| compound | space group | system | functional | remark | formation energy from the elements [eV/atom] | experiment |
|---|---|---|---|---|---|---|
| Ge₅C₃ | P-4m2 | - | TM | doubtful: it includes the strain energy of another functional's geometry | 1.02 | - |
| Hf₂Pt₃Si₄ | P-3m1 | - | r²SCAN | - | -0.63 | - |
| Al₂Ga₃P₄As | R3m | - | GGA-PBEsol | - | -0.44 | - |
| InAl₄BN₆ | Cm | - | r²SCAN | - | -1.08 | - |
| MoTe₂ | P-6m2 | - | r²SCAN | doubtful: it includes the strain energy of another functional's geometry | -0.32 | MoTe2 (P21/m): formation enthalpy -84 kJ/mol (powder, 298.15 K, quoted from O'Hare and Hope) |
| HfZrCo2Ni2Zn2 | P-4m2 | - | GGA-PBEsol | - | -0.35 | - |
| Pd₂AuTe₆ | P-31m | ordered, space group P-31m, 33% unlike pairs | OFR2 | doubtful: it includes the strain energy of another functional's geometry | -0.26 | - |
| Ag₂CeN₂ | P-3m1 | - | r²SCAN+D4 | - | -0.41 | - |
| Ta₄AlSn | I422 | - | HSE | - | -0.02 | - |
| HfZr₄C₄N | I4/mmm | - | HSE | doubtful: it includes the strain energy of another functional's geometry | -1.24 | - |
| Pd₂NiSn | P4/nmm | - | HSE | - | -0.49 | - |
| Hf4GaGeB2 | P-6m2 | - | DFT-LDA | - | -0.53 | - |
| Sn₂Mg₂SSe₃ | P3m1 | - | GGA-PBEsol | - | -0.68 | - |
| Sr2LuNbO6 | C2/m | - | WC | doubtful: it includes the strain energy of another functional's geometry | -3.32 | - |
| Hf₃MoC₄ | I4/mmm | - | RPA@r²SCAN | - | -0.76 | - |
| RuSi | P6₃/mmc | - | RPA@r²SCAN | - | -0.32 | RuSi (phase not stated): formation enthalpy -15.9 kcal/mol (298 K) |
| TaNb₂Ni₂Al₇ | Cm | - | DFT-LDA | doubtful: it includes the strain energy of another functional's geometry | -0.29 | - |
| C6ClI2N3O6 | C2 | - | r²SCAN+D3(BJ) | doubtful: it includes the strain energy of another functional's geometry | 0.02 | - |
| HgGaAlSe3Te | P1 | - | MS2 | doubtful: it includes the strain energy of another functional's geometry | -0.56 | - |
| SnTiSe₃Te | Cm | - | r²SCAN-L | doubtful: it includes the strain energy of another functional's geometry | -0.69 | - |
| NbPt₆Ga | P4/mmm | - | PET-OMat-S (machine-learned potential) | - | -0.57 | - |
| Y4SeTe2 | R-3m | - | GGA-PBEsol | - | -1.29 | - |
| BaSrAu₄Sn₄ | P4mm | - | r²SCAN | - | -0.62 | - |
| Cr₆SnSi | P3 | - | SCAN+rVV10 | doubtful: it includes the strain energy of another functional's geometry | 0.15 | - |